Formula; Symmetry; System; Method; Remark; Result; lab value
PtHgPb4; I422, no. 97; -; DFT (PBEsol); -; softest optical mode frequency at q = 0 (negative if unstable) 34.04 cm⁻¹; -
Pt10Tl2AsP; Pmmm, no. 47; -2.4% [100] uniaxial strain; DFT (PBEsol); -; "a 3.893 angstrom; length of lattice vector b 7.158 angstrom; lattice parameter c 8.093 angstrom; ρ_calc 18.15 g/cm^3; average distance from each atom to its closest neighbor 2.543 angstrom; minimum first-shell distance around Pt 2.405 angstrom"; -
BiScTe3; -; 2D sheet; WC; doubtful; ionization potential (IP) 4.51 eV; -
Sn3Ge2SiN8; C2/m; +1% uniaxial strain along [001]; DFT (PBEsol); -; m_e* 0.15 mₑ; -
SrPbTi2O6; P4/mmm, no. 123; (001) in-plane biaxial strain of +1.5%, no out-of-plane cell relaxation; r2SCAN meta-GGA; doubtful; hole effective mass (harmonic mean over directions) 1.648 mₑ; -
2H-silicon carbide; P63mc, no. 186; +0.8% (10-10) biaxial strain; PET-OMAD-S (machine-learned potential); -; atomic volume 10.5 A^3/atom; unstrained SiC (P63mc): volume = 10.34 Å³/atom (diffraction)
MgPbAl4O8; F-43m, no. 216; at the lattice parameters of MgCdAl4O8; PBE0@PBE; -; calculated direct gap E_g,dir 4.718 eV; -
Pb2TiTaO6; P4/mmm, no. 123; -; SCAN; doubtful; maximum spin magnetic moment on a single atom 0.534 Bohr magnetons; -